Calculated properties

Within DFT (PBE), Co2Ni2SiGe3 (space group P1) (2 + 2 superlattice) is found to have a V/N of 13.1 Å³ per atom.

In the lab, MnSO4 (Cmcm) shows a volume of 12.09 Å³/atom (diffraction). alpha-manganese sulfate was studied in DFT (PBE), where its V/N equals 12.7 Å³ per atom.

Experiment gives Ag (Fm-3m) a volume of 16.87 Å³/atom (diffraction). Within DFT (PBE), Ag (space group Fm-3m) is found to have a V/N of 17.8 Å³ per atom.

cubic CsGeBr3 (space group Pm-3m) was studied in DFT (r2SCAN), where its V/N equals 33.8 Å³ per atom.